First-principles data

| crystal | symmetry | measured | theory | volume [Å³ per atom] |
|---|---|---|---|---|
| In2SeS | No. 156 | - | PBE+D3(BJ) | 28 |
| Sn2SbCl | No. 166 | - | DFT (PBE) | 31 |
| RuNbO4 | Cmmm | - | DFT (PBE) | 11 |
| CsAlS2 | No. 15 | - | SevenNet-l3i5 (machine-learned potential) | 33 |
| Ge2SSe | P21/m | - | DFT (LDA) | 20 |
| ZrWC | No. 156 | - | SevenNet-l3i5 (machine-learned potential) | 15 |
| Cs2PtCl3F3 | Fmm2 | - | DFT (r2SCAN) | 26 |
| Cr (chromium metal) | No. 229 | volume = 11.99 Å³/atom (diffraction) | MEAM (force field) | 12 |
| Bi | Im-3m | Bi (R-3m): volume = 35.38 Å³/atom (diffraction) | DFT (PBEsol) | 30 |
| AgAu | No. 123 | - | EAM (force field) | 17 |
| SnSi2CGe2 | Imm2 | - | PET-MAD-S 1.6 (machine-learned potential) | 19 |
| hexagonal Laves phase CaMg2 | - | volume = 28.74 Å³/atom (293 K, diffraction) | MEAM (force field) | 27 |
| rock-salt ZnO | Fm-3m | ZnO (P63mc): volume = 11.90 Å³/atom (293 K, diffraction) | DFT (PBEsol) | 10 |
| Ba4ZrTiSn2O12 | No. 139 | - | DFT (PBEsol) | 14 |
| PdNi3 | No. 47 | - | MACE-MPA-0 (machine-learned potential) | 12 |
| Bi4Sb4Se5STe6 | No. 6 | - | PBE+D3(BJ) | 30 |
| In3Al2GaN6 | No. 8 | - | PET-MAD-S 1.6+D3(BJ) (machine-learned potential) | 13 |
| LaY3O6 | No. 156 | - | DFT (PBEsol) | 14 |
| Si2GeS6 | No. 5 | - | PET-OMAD-S+D3(BJ) (machine-learned potential) | 20 |
| Ta2O5 | Pmmn | Ta2O5 (Pmmm): volume = 12.73 Å³/atom (diffraction) | SevenNet-l3i5 (machine-learned potential) | 14 |
| Cd8Te3Se5 | No. 8 | - | DFT (PBEsol) | 31 |
| PtNi5 | No. 12 | - | MEAM (force field) | 12 |
| HfVO4 | No. 26 | - | MACE-MPA-0 (machine-learned potential) | 19 |
| hexagonal tungsten silicide | No. 180 | WSi2 (I4/mmm): volume = 13.48 Å³/atom (diffraction) | PET-MAD-S 1.6+D3(BJ) (machine-learned potential) | 13 |